Simulation summary

| compound | symmetry | case | method | remark | result | experiment |
|---|---|---|---|---|---|---|
| Cu2ZnSnS4 | I-4 | - | PBE+rVV10L | doubtful: it includes the strain energy of another functional's geometry | formation energy from the elements -0.51 eV per atom | formation enthalpy = -468 kJ/mol, or -0.606 eV per atom (at 298 K, by reaction calorimetry from simple sulphides) |
| MoZrS4 | Cmmm | at 3 GPa | PW91 | - | D(E) averaged from about 0.2 eV below to about 0.2 eV above EF 0.748 states/eV per atom | - |
| monoclinic hafnium(IV) oxide | - | biaxial ε∥ = +1.5%, (001) plane | vdW-DF-cx | doubtful | hole effective mass (harmonic mean over directions) 2.401 m_e | - |
| ordered W0.5Mo0.5Al5 | P312 | -0.5% [1-100] uniaxial strain | EAM (force field) | - | energy relative to the unstrained structure 0.093 meV atom⁻¹; uniaxial stress (tension positive) -0.377 GPa | - |
| C11b tungsten silicide | - | - | MACE-MPA-0 (machine-learned potential) | - | atomic volume 13.5 Å³ per atom | volume = 13.48 Å³/atom (diffraction) |
| anatase-type ZrO2 | I41/amd | -3% biaxial strain in the (110) plane | GW (G0W0@PBE) | - | calculated energy band gap 5.47 eV | ZrO2 (phase not stated): band gap = 5.8 eV (gate oxide) |
| MgYV2O6 | P2_1 | - | PBE+U | - | net spin moment 0.30 μ_B/atom | - |
| NaSn3 | Pm-3m | - | DFT (LDA) | - | atomic volume 24.6 Å³ per atom | - |
| rock-salt tantalum(IV) carbide | Fm-3m | - | WC | - | bulk modulus 348 GPa | bulk modulus = 330 GPa |
| PbCaO2 | P-6m2 | - | GW (G0W0@PBE) | - | calculated energy band gap 1.87 eV | - |
| vanadium(IV) selenide (VSe2) | P-3m1 | - | MS2 | doubtful: it includes the strain energy of another functional's geometry | formation energy from the elements -0.72 eV per atom | - |
| indium(II) selenide (InSe) | P6_3/mmc | - | PBE+D3(BJ) | - | mass density 6.428 g/cm3; nearest-neighbor distance averaged over all atoms 2.933 Å; lattice constant a 3.992 Å; c-axis lattice parameter 7.253 Å; shortest interatomic distance involving In 2.933 Å | InSe (phase not stated): density = 5.55 g/cm³ |